DFT results

r2SCAN+rVV10 with HSE06 band edges run on ZrO2(100) [P4_2/nmc] grown on PtO2(010) [Pnnm] finished: valence offset (film less substrate) = -1.54 eV, conduction offset (film less substrate) = 2.04 eV
r2SCAN+rVV10 run on TlBiS2(10-14) [R-3m] on top of Cs2S(001) [Pnma], lattice match 2 finished: work of separation = 0.632 J/m², shortest distance across = 2.60 Å, interface dipole = 1.91 eV
r2SCAN+rVV10 with HSE06 band edges run on Cu2SiS3(010) [Cc] grown on K3AuO(110) [Pm-3m] finished: valence offset (film less substrate) = -0.872 eV, conduction offset (film less substrate) = 0.227 eV
HSE06 with spin–orbit coupling run on junction between ZnxCd1−xSe (x = 0.25) and CdxMg1−xSe (x = 0.75), coherently strained to (001)-oriented InP finished: electron barrier from the first layer into the second = 0.133 eV, hole barrier from the first layer into the second = 0.168 eV, calculated first layer's gap = 1.51 eV, calculated second layer's gap = 1.81 eV
r2SCAN+rVV10 run on RbCl(110) [Fm-3m] on top of BaO(100) [Fm-3m] finished: work of separation = 0.332 J/m², shortest distance across = 2.95 Å, interface dipole = 0.409 eV
r2SCAN+rVV10 run on Fdd2 Y3Ge5(010) on R-3m Bi2Te2Se(0001) (remark: this method failed a lab check: work of separation) finished: work of separation = 0.641 J/m²
r2SCAN+rVV10 run on AuSn(10-10) [P6_3/mmc] on top of CaHI(001) [P4/nmm] finished: shortest distance across = 3.42 Å, interface dipole = 0.287 eV
HSE06 with r2SCAN's spin-orbit shift run on 1L-GeH/1L-BiBrTe finished: calculated lower sheet's gap = 1.41 eV, calculated upper sheet's gap = 1.95 eV
r2SCAN+rVV10 with HSE06 band edges run on Ti(0001) [P6_3/mmc] contact on BaF2(111) [Fm-3m] (remark: this method failed a lab check: a barrier's change between two metals on one substrate) finished: electron barrier = 1.46 eV, hole barrier = 7.37 eV
r²SCAN run on Ga2Mg3Se6 (C2), (001) slab finished: surface energy = 0.4 J/m2
r2SCAN+rVV10 run on BaSiO3(001) [P2_12_12_1] on top of Sb2Te3(0001) [R-3m] finished: work of separation = 0.275 J/m², shortest distance across = 3.03 Å, interface dipole = -0.320 eV
r2SCAN+rVV10 with HSE06 band edges run on Cu2O(110) [Pn-3m] grown on PbBrF(001) [P4/nmm] finished: valence offset (film less substrate) = 2.79 eV, conduction offset (film less substrate) = 1.48 eV
HSE06 run on Sn(SeO3)2 (tin(IV) selenite) (P2_1/c) finished: calculated band gap = 5.1 eV
a dielectric-dependent hybrid with spin–orbit coupling run on BaTiO3/BaSnO3 on PrScO3(001) (remark: this method failed a lab check: barrier for electrons) finished: electron barrier from the first layer into the second = -0.483 eV
a dielectric-dependent hybrid with spin–orbit coupling run on junction between LaAlO3 and LaAlxSc1−xO3 (x = 0.75), coherently strained to (001)-oriented BiAl0.75Sc0.25O3 (remark: this method failed a lab check: barrier for electrons) finished: electron barrier from the first layer into the second = 0.269 eV
r²SCAN run on amorphous SiO2/HfO2 with an oxide layer of 75% Na and 25% Dy (remark: a learned potential made the glass) finished: threshold shift = -1.34 V, added thickness = 1.80 Å, energy per cation from its crystalline oxide = -0.958 eV
r2SCAN+rVV10 run on Y3Al5O12(110) [Ia-3d] on top of ErNiSb(110) [F-43m] finished: work of separation = 1.89 J/m², shortest distance across = 1.97 Å, interface dipole = -0.182 eV
r²SCAN run on brannerite-type ZnV2O6 (C2/m) finished: bulk modulus = 61 GPa [experimental value: bulk modulus 129 GPa (monoclinic ambient phase, 300 K, high-pressure synchrotron powder XRD)]
r2SCAN+rVV10 run on Co(111) [Fm-3m] on top of TiC(100) [Fm-3m] finished: work of separation = 3.44 J/m², shortest distance across = 2.07 Å, contact potential = 0.399 eV
r2SCAN+rVV10 run on Au(111) [Fm-3m] on top of GaP(111)A [F-43m], lattice match 2 finished: shortest distance across = 2.35 Å, interface dipole = -0.0871 eV
r2SCAN+rVV10 run on Fm-3m Al(100) on P213 CoSi(100) finished: work of separation = 2.73 J/m², shortest distance across = 2.28 Å, contact potential = -0.348 eV
r2SCAN+rVV10 run on MgSiN2(100) [Pna2_1] on top of SnO2(100) [P4_2/mnm] finished: work of separation = 2.63 J/m², shortest distance across = 1.68 Å, interface dipole = -1.84 eV
r2SCAN+rVV10 with HSE06 band edges run on single-layer PtSe2 supported on Pt3Sn(111) (remark: this method failed a lab check: a barrier's change between two contacts, against spectra) finished: electron barrier = 0.941 eV, hole barrier = 0.800 eV
HSE06 with spin–orbit coupling run on junction between AlxGa1−xSb (x = 0.8125) and AlAs1−xSbx (x = 0.9375), coherently strained to (110)-oriented InAs finished: electron barrier from the first layer into the second = -0.0172 eV, hole barrier from the first layer into the second = 0.137 eV, calculated first layer's gap = 1.31 eV, calculated second layer's gap = 1.43 eV